Calculated properties

MACE-MPA-0 (machine-learned potential) predicts that Lu$_{4}$Ir$_{2}$AgAuC$_{2}$ (space group I4/mmm, tetragonal) has a volume of 18.2 Å³ per atom.
r²SCAN+D3(BJ)-ATM gives chalcopyrite copper indium disulfide (space group I-42d, tetragonal) ((001) biaxial strain, ε = +3%) a computed band gap of 0.26 eV. When unstrained CuInS2 (chalcopyrite, I-42d) is measured, the band gap is 1.55 eV (single crystal, 4.2 K, photoluminescence).
HSE06 predicts that Ag$_{2}$CuAl$_{3}$ (space group Pm, monoclinic) has a computed band gap of 0.00 eV.
r²SCAN predicts that DyTi$_{2}$Co$_{2}$ (space group I4/mmm, tetragonal) (uniaxially strained by +1.5% along [100]) has a volume of 16.9 Å³ per atom.
WC gives Sr2MgSb2 (space group Cmc21) a computed band gap of 0.86 eV.
HSE06 predicts that Cd2Hg3Te5 (space group R3m) (-3% biaxial strain in the (0001) plane, other dimensions held) has a computed band gap of 0.53 eV.
PET-OMAD-S (machine-learned potential) gives ordered Sr$_{0.5}$Ca$_{0.5}$Rh$_{2}$Sn$_{2}$ (space group Cmmm, orthorhombic) (uniaxially strained by +1.5% along [001]) a lowest optical phonon at the zone centre (negative if imaginary) of 36.29 cm⁻¹.
PBE0-1/3 predicts that BiSbO$_{3}$ (space group Pna2$_{1}$, orthorhombic) (uniaxial [100] strain of +3%, laterally clamped) has a computed band gap of 4.63 eV.